Calculated properties

Crystal & Space group & Case & Theory & Volume [A^3/atom] & lab value \\
\hline
WMo3N4 & P2/m & +1.2% biaxial strain in the (010) plane & PET-OMAD-S (machine-learned potential) & 10 & - \\
Al$_2$AgTi & P4/mmm & - & r2SCAN & 16 & - \\
ordered CdS$_{0.6}$Se$_{0.2}$Te$_{0.2}$ & Imm2 & at 2 GPa & vdW-DF & 29 & - \\
Mg2SiGeO6 & R3 & +1.5% biaxial strain in the (0001) plane & MACE-MPA-0+D3(BJ) (machine-learned potential) & 10 & - \\
TaSi$_3$C$_4$ & P3m1 & - & GFN1-xTB (tight binding) & 12 & - \\
Ta$_2$LiAgO$_6$ & R3 & - & MACE-MPA-0 (machine-learned potential) & 12 & - \\
ordered Mg$_{0.75}$Zn$_{0.25}$O & Pm-3m & -1.6% biaxial strain in the (001) plane & LDA & 9 & - \\
In2GaAlAs4 & R3m & -0.75% uniaxial strain along [0001] & GFN1-xTB (tight binding) & 24 & - \\
Sn$_4$PbTe$_5$ & I4/mmm & - & PBE & 34 & - \\
baddeleyite titanium dioxide & - & - & PBEsol & 10 & volume = 8.68 Å³/atom (diffraction) \\
CdPbSeTe & P3m1 & - & r²SCAN+rVV10 & 37 & - \\
ordered Hf$_{0.25}$Zr$_{0.5}$Ti$_{0.25}$Se$_2$ & P-42m & - & MACE-MPA-0 (machine-learned potential) & 24 & - \\
Li2TiWO6 & R3 & - & PBE & 10 & - \\
ordered Cd$_{0.5}$Zn$_{0.5}$Se$_{0.5}$Te$_{0.5}$ & R3m & - & PBE & 29 & - \\
TaSe$_2$ (tantalum diselenide) & C2/m & - & optB88-vdW & 23 & TaSe2 (P63/mmc): volume = 21.58 Å³/atom (diffraction) \\
PdPt & P-3m1 & - & PBE & 16 & - \\